YRe2SiC (space group Pnma, No. 62) by r2SCAN meta-GGA => calculated band gap Eg 0.00 eV
Na2CaBi2Nb4O15 (space group Cmc21) by DD-r2SCANH with spin-orbit coupling => calculated band gap Eg 4.40 eV
scheelite-type BaMoO4 (space group I41/a) by HSE06 hybrid DFT => calculated band gap Eg 5.59 eV [experimental value: optical gap = 4.3 eV (scheelite, powder, solid-state synthesis at 900 C, crystallite size 154 nm, UV-Vis absorption)]
lithium borocarbide (LiBC) (space group P6_3/mmc, No. 194) by r2SCAN meta-GGA => calculated band gap Eg 1.09 eV
paraelectric strontium bismuth niobate by DD-r2SCANH with spin-orbit coupling => calculated band gap Eg 3.35 eV [experimental value: SrBi2Nb2O9 (orthorhombic, Cmc21): band gap = 3.43 eV]
Zn2SnGeAs4 (space group I-4, No. 82) by HSE06 hybrid DFT => calculated band gap Eg 0.88 eV
beta-Sr2SiO4 (space group P21/c) by DD-RSH-CAM with spin-orbit coupling => calculated band gap Eg 8.31 eV
La5B4N9 (space group Pbcm, No. 57) by HSE06 hybrid DFT => calculated band gap Eg 2.20 eV
Fe2BiO (space group I41/amd) by r2SCAN meta-GGA => calculated band gap Eg 0.00 eV
thenardite (Na2SO4) (space group Fddd) by HSE06 with spin-orbit coupling => calculated band gap Eg 7.15 eV
gadolinium chromite (GdCrO3) (space group Pnma, No. 62) by HSE06 hybrid DFT => calculated band gap Eg 4.41 eV [experimental value: optical gap = 3.21 eV (from a Tauc plot for a direct gap, at an unstated temperature, by diffuse reflectance, on a powder)]
ZrMn4Al8 (space group I4/mmm, No. 139) by r2SCAN meta-GGA => calculated band gap Eg 0.00 eV
scandium niobate (ScNbO4) (space group Cmmm, No. 65) by G0W0 with spin-orbit coupling => calculated band gap Eg 3.84 eV [experimental value: ScNbO4 (monoclinic wolframite-type, P2/c): band gap = 4.8 eV (powder, UV-vis diffuse reflectance)]
Ag2In2TeS3 (space group C2, No. 5) by HSE06 hybrid DFT => calculated band gap Eg 1.30 eV
La6Sn3N2 (space group I4/mmm, No. 139) by HSE06 hybrid DFT => calculated band gap Eg 0.00 eV
defect chalcopyrite zinc aluminum telluride by HSE06 hybrid DFT => calculated band gap Eg 2.53 eV
Ga4Sb3P (space group I-42m) by G0W0 with spin-orbit coupling => calculated band gap Eg 0.96 eV
SrZn2As2 (space group P-3m1, No. 164) by evGW0 => calculated band gap Eg 1.34 eV
CaLaCoNbO6 (space group Pc, No. 7) by HSE06 hybrid DFT => calculated band gap Eg 3.96 eV
Ruddlesden-Popper Ba2PbO4 (space group I4/mmm) by r2SCAN0 => calculated band gap Eg 3.61 eV [experimental value: band gap = 1.7 eV (tetragonal, powder)]
magnesium hafnate (MgHfO3) (space group R3c, No. 161) by HSE06 hybrid DFT => calculated band gap Eg 6.93 eV
ThNiAg (space group Cmcm, No. 63) by r2SCAN meta-GGA => calculated band gap Eg 0.00 eV
TeSe5 (space group C2, No. 5) by G0W0 with spin-orbit coupling => calculated band gap Eg 1.33 eV
SrGaSbO5 (space group P-1, No. 2) by r2SCAN meta-GGA => calculated band gap Eg 3.07 eV